Computed values

## ScAuSe2 (space group R3m, No. 160)
PET-OMAD-S (machine-learned potential) results
volume: 22.7 Å³ per atom

## ZrCuSn (space group P63mc, No. 186), +1.5% biaxial strain parallel to (0001)
DFT (r2SCAN) results
energy relative to the unstrained cell: 5.851 meV/atom
mean in-plane stress, positive in tension: 3.351 GPa

## Nb4N4SO3 (space group P1)
evGW@r2SCAN results
calculated band gap: 1.95 eV

## SrY2O4 (space group Pnma)
DFT (PBEsol) results
static dielectric constant: 20.2
measured: static permittivity 15.4 (polycrystal, microwave measurement at 11 GHz)

## Ba2Sr3Pd (space group Immm, No. 71)
AM05 results
remark: doubtful: it includes the strain energy of another functional's geometry
formation energy: -0.18 eV per atom

## TiNbMoAl5 (space group P4/mmm, No. 123)
hybrid DFT (HSE06) results
lowest optical phonon at the zone centre (negative if imaginary): 142.6 cm⁻¹

## Na2Cu2ZrO4 (space group C2/m, No. 12)
DFT (r2SCAN) results
mean electron effective mass: 0.68 electron masses

## B3P2Bi (space group P3m1, No. 156)
DFT (LDA) results
density of states within about 0.4 eV of the Fermi level: 0.090 states/eV per atom

## CaZr2Ni2 (space group I4/mmm, No. 139)
PET-OMat-S (machine-learned potential) results
elastic constant C44: 36.11 GPa
Poisson's ratio (Hill average): 0.325
longitudinal speed of sound in a polycrystal: 4.833 km/s
transverse speed of sound in a polycrystal: 2.462 km/s
elastic Debye temperature: 299.9 K

## Ta3MoSi2C2 (space group P3m1), on the lattice of Ta3MoGa2C2
DFT (PBEsol) results
density of states within about 0.2 eV of the Fermi level: 0.526 states/eV per atom

## InAl4P4As (space group R3m, No. 160)
vdW-DF-C09 results
mean electron effective mass: 0.33 electron masses

## ZrWN (space group Imma), on the lattice of TiWN
BEEF-vdW results
density of states within about 0.2 eV of the Fermi level: 0.378 states/eV per atom

## Al5Ga (space group Cmmm, No. 65)
MS2 results
density of states within about 0.2 eV of the Fermi level: 0.406 states/eV per atom

## HgBe3S2Se2 (space group Pmm2, No. 25), -0.8% biaxial strain parallel to (001)
DFT (PBEsol) results
energy relative to the unstrained cell: 0.822 meV/atom
mean in-plane stress, positive in tension: -0.929 GPa

## NaTe (space group R3m, No. 160)
M06-2X results
calculated band gap: 3.25 eV

## VWSe3Te (space group P3m1, No. 156)
HSE06+D3(BJ) results
formation energy: -0.62 eV per atom